Compound	Symmetry	Case	Functional	Remark	Volume per atom [Å3/atom]	expt.
barium antimonate	P-31m, #162	-	DFT (PBEsol)	-	15.7	volume = 15.59 Å³/atom (294 K, diffraction)
molybdenum sulfide selenide	P-6m2, #187	-	GFN1-xTB (tight binding)	doubtful: it relaxed to a cell whose proportions differ from the given one's by over 8%	19.1	-
Ta2Nb3P5	P-6m2	-	DFT (PBEsol)	-	15.5	-
TiSiC2	P3m1	+0.5% uniaxial strain along [0001]	DFT (PBEsol)	-	11.5	-
Cd1 Mg1 O4 Zn2	P4mm, #99	-	rev-vdW-DF2	-	13.4	-
Si1 Ti1 W1	Cmcm, #63	-	DFT (LDA)	-	14.5	-
Mo2 Nb1 P4 Ta1	Imm2, #44	+0.8% biaxial strain parallel to (100)	DFT (PBE)	-	15.4	-
Cd1 Mg1 S2	R-3m, #166	+0.75% biaxial strain parallel to (0001)	DFT (PBE)	-	19.6	-
Ga2 Se1 Te1	P6_3mc, #186	+1.5% biaxial strain parallel to (0001)	DFT (LDA)	-	26.7	-
B1 In2 La1 O6	R32, #155	-	DFT (PBE)	-	13.2	-
α-sodium disulfide	-	+1% biaxial strain parallel to (0001)	DFT (PBE)	-	23.2	unstrained NaS (R-3m): volume = 26.23 Å³/atom (diffraction)
C1 N1 Ru1 Ti1	P6_3mc, #186	-	DFT (PBEsol)	-	10.1	-
Mg1 Pb1 S1 Se1	P3m1, #156	at 2 gigapascals	SevenNet-l3i5 (machine-learned potential)	-	29.9	-
Ag3 Cu2 Pd1 Sn2	Pm, #6	-	DFT (PBEsol)	-	16.3	-
La1 N3 O6	R3m, #160	-3.6% biaxial strain parallel to (0001)	MACE-MPA-0 (machine-learned potential)	doubtful: it relaxed to a cell whose proportions differ from the given one's by over 8%	13.5	-
Ba1 Tl2	P6_3/mmc, #194	-	DFT (PBEsol)	-	33.3	-
TiAgAl	P3m1	-	MACE-MPA-0 (machine-learned potential)	-	17.1	-
RuPt	P-6m2	at 4 GPa	DFT (r2SCAN)	-	14.3	-
B2 YZn	-	at 2 gigapascals	DFT (r2SCAN)	-	22.0	YZn (Pm-3m) at ambient pressure: volume = 22.56 Å³/atom (diffraction)
rock-salt lanthanum monosulfide	Fm-3m, #225	+2% biaxial strain parallel to (001)	DFT (r2SCAN)	-	26.4	unstrained LaS (Fm-3m): volume = 25.08 Å³/atom (diffraction)
Ru1 S4 Ti1	Cmmm, #65	at 10 gigapascals	DFT (PBE)	-	17.3	-
ZrVC2	C2/m	-0.8% uniaxial strain along [100]	DFT (PBE)	-	11.0	-
SmFe2Pb2	I4/mmm	-	SevenNet-0 (machine-learned potential)	-	20.7	-
monoclinic sodium hydroxide	P2_1/m, #11	uniaxial strain ε = -1% along [100]	DFT (PBE)	-	11.2	unstrained NaOH (P21/m): volume = 10.98 Å³/atom (diffraction)